First-principles data

| Crystal | Space group | Case | Theory | Cell volume per atom [Å^3/atom] | expt. |
|---|---|---|---|---|---|
| ordered Al₀.₆Ga₀.₄Sb₀.₆As₀.₄ | R3m, #160 | - | LDA | 26 | - |
| ScAlAs₂ | I4₁/amd, #141 | - | MACE-MPA-0 (machine-learned potential) | 20 | - |
| Ag₃In₃PbSb | Pm, #6 | - | PET-MAD-S 1.6 (machine-learned potential) | 24 | - |
| MnHg₂Sn₂ | Fmmm, #69 | - | MACE-MPA-0 (machine-learned potential) | 25 | - |
| Cd2HgS2Se | P3m1 | - | optB86b-vdW | 27 | - |
| SnSi₃CGe₃ | R3m, #160 | - | PBE | 20 | - |
| zinc-blende AlN | - | - | SCAN | 10 | AlN (P63mc): volume 10.43 Å³/atom (diffraction) |
| Mo₂Nb₂CN₃ | I4/mmm, #139 | at 10 GPa | LDA | 10 | - |
| TaNbMo2P4 | Imm2 | +0.8% biaxial strain in the (100) plane | PET-OMat-S (machine-learned potential) | 15 | - |
| alpha-quartz GeO2 | P3221 | - | PBE | 14 | volume 13.53 Å³/atom (diffraction) |
| δ-AuSn | - | at 4 GPa | LDA | 21 | AuSn (P63/mmc) at ambient pressure: volume 22.35 Å³/atom (diffraction) |
| Sn₃MgO₄ | Amm2, #38 | -0.8% biaxial strain in the (001) plane | PET-MAD-S 1.6+D3(BJ) (machine-learned potential) | 17 | - |